First-principles data

formula & space group & system & theory & remark & result & measured \\
\hline
CrTiZrN3 & Imm2 & -1% biaxial strain in the (001) plane & GGA-PBE & - & longest center-to-vertex distance in the Cr coordination polyhedron 2.187 Å; strain perpendicular to the (001) plane 0.749 % & - \\
Ba$_{2}$FeNbO$_{6}$ & P4/mmm, tetragonal & spins alternating (110) planes & r²SCAN & - & largest local magnetic moment (spin contribution) 3.985 μ_B & - \\
ZnO & - & +0.5% uniaxial strain along [11-20] & PBE0@PBE & - & computed E$_{g}$^dir 3.277 eV & unstrained ZnO (P63mc): band gap = 3.2 eV (300 K) \\
Fe$_{3}$In$_{2}$ & R-3m, rhombohedral & - & PET-OMat-S (machine-learned potential) & - & elastic constant C$_{44}$ 30.51 GPa & - \\
CuPt-ordered InGaP2 & R3m & -3.6% biaxial strain in the (10-10) plane & PET-OMat-S+D3(BJ) (machine-learned potential) & without LO-TO splitting & maximum zone-center phonon frequency (no LO-TO splitting) 382 cm^-1 & unstrained InGaP2 (alloy, F-43m): highest zone-centre phonon = 372 cm⁻¹ (infrared transmission) \\
Zr$_{4}$InAlC$_{2}$ & P-6m2, hexagonal & - & PW91 & - & mean atomic volume 18 Å³/atom & - \\
Na3Cl2Br & Immm & - & WC & - & CBM effective mass 0.36 mₑ & - \\
TiZr$_{2}$O$_{6}$ & Immm, orthorhombic & - & DFT-LDA & - & computed band gap 1.6 eV & - \\
WTiSi$_{2}$ & Pmc2$_{1}$, orthorhombic & +2% biaxial strain in the (001) plane & GGA-PBEsol & - & longest center-to-vertex distance in the Ti coordination polyhedron 2.609 Å; strain perpendicular to the (001) plane -1.862 % & - \\
InAl$_{2}$Sb$_{3}$ & I-4m2, tetragonal & - & LAK & doubtful: it includes the strain energy of another functional's geometry & formation enthalpy -0.2 eV/atom & - \\
MnP-type NiSi & Pnma & +1.2% uniaxial strain along [001] & DFT-LDA & - & mean atomic volume 12 Å³/atom & unstrained NiSi (Pnma): volume = 12.10 Å³/atom (diffraction) \\
MgZn$_{2}$O$_{3}$ & P3m1, trigonal & +0.75% biaxial strain in the (0001) plane & HSE06@PBE & - & computed band gap 3.0 eV & MgZn2O3 (alloy, P63mc): band gap = 3.99 eV (film, optical transmission) \\
cubic BaZrO$_{3}$ & - & started as P4mm & r²SCAN & without LO-TO splitting & maximum zone-center phonon frequency (no LO-TO splitting) 494 cm^-1 & highest zone-centre phonon = 516 cm⁻¹ (cubic perovskite, single crystal, infrared reflectivity with Kramers-Kronig analysis) \\
PbAl$_{2}$HfO$_{6}$ & Imm2, orthorhombic & -3% biaxial strain in the (010) plane & GGA-PBE & - & direction-averaged hole mass m$_{h}$ (harmonic mean) 1.345 mₑ; mean biaxial stress (tension positive) -9.273 GPa & - \\
SbBr$_{3}$ & R-3, rhombohedral & - & HSE06@PBE & - & computed band gap 3.0 eV & - \\
IrAgRuAl$_{9}$ & P4mm, tetragonal & - & DFT-LDA & - & formation enthalpy -0.2 eV/atom & - \\
SnMoO$_{5}$ & P2$_{1}$/m, monoclinic & +1.6% biaxial strain in the (001) plane, other dimensions held & rev-vdW-DF2 & doubtful & direction-averaged hole mass m$_{h}$ (harmonic mean) 3.223 mₑ & - \\
LaLuAl$_{2}$O$_{6}$ & P4/mmm, tetragonal & - & MACE-MPA-0 (machine-learned potential) & - & mean atomic volume 10 Å³/atom & - \\
Sc2Sb2SeS2Te3 & - & sheet & GGA-PBEsol & - & CBM depth below vacuum 4.7 eV & - \\
NaCl & - & - & PBE+D3(BJ) & - & computed E$_{g}$^dir 5.219 eV & band gap = 8.6 eV (298 K) \\
anatase TiO$_{2}$ & I4$_{1}$/amd, tetragonal & - & GGA-PBE & - & computed band gap 2.1 eV & band gap = 3.2 eV (anatase) \\
TiPtSe$_{2}$Te$_{2}$ & - & freestanding sheet, +2% uniaxial strain along a shortest lattice vector & DFT-LDA & doubtful & electron work function 4.6 eV & - \\
Sb2SSeTe & R3m & - & GLLB-SC & - & direction-averaged hole mass m$_{h}$ (harmonic mean) 0.791 mₑ & - \\
MnPtTe$_{2}$ & Imm2, orthorhombic & +3.6% biaxial strain in the (001) plane & GGA-PBEsol & - & longest center-to-vertex distance in the Mn coordination polyhedron 2.874 Å; strain perpendicular to the (001) plane -4.013 % & - \\
InGaS$_{2}$ & - & freestanding sheet, on the lattice of InGaSe2 & GGA-PBE & - & CBM effective mass 0.21 mₑ & - \\
Y$_{2}$InGaO$_{6}$ & P-6m2, hexagonal & +2% biaxial strain in the (0001) plane & GGA-PBEsol & - & cell parameter a 3.662 Å; lattice parameter c 11.54 Å; density 5.681 g/cm3; ⟨d$_{NN}$⟩ 2.064 Å; shortest Ga–neighbor distance in the first coordination shell 1.837 Å; longest center-to-vertex distance in the Ga coordination polyhedron 2.114 Å & - \\
RuCoCu$_{4}$Al$_{6}$ & P2/m, monoclinic & - & SevenNet-l3i5 (machine-learned potential) & - & mean atomic volume 14 Å³/atom & - \\
K$_{4}$SnS$_{4}$ & P-43m, cubic & - & PET-MAD-S 1.6 (machine-learned potential) & without LO-TO splitting & maximum zone-center phonon frequency (no LO-TO splitting) 328 cm^-1 & - \\
HfTiNb$_{2}$O$_{8}$ & I-42m, tetragonal & - & GGA-PBEsol & - & density 7.172 g/cm3; ⟨d$_{NN}$⟩ 1.962 Å; cell parameter a 4.953 Å; lattice parameter c 10.20 Å; mean distance d$_{avg}$ of the 4 nearest atoms from the Nb site 2.007 Å & - \\
wurtzite ZnS & P6$_{3}$mc, hexagonal & -0.5% biaxial strain in the (0001) plane & Stillinger-Weber (force field) & - & strain energy per atom 0.355 meV/atom; mean biaxial stress (tension positive) -0.571 GPa & - \\
zinc-blende AlP & F-43m, cubic & - & r²SCAN & - & computed E$_{g}$^dir 3.783 eV & smallest direct gap = 3.6 eV (298 K, at zone centre) \\
Cu$_{2}$WS$_{2}$Se$_{2}$ & - & freestanding sheet & PW91 & - & CBM effective mass 1.13 mₑ & - \\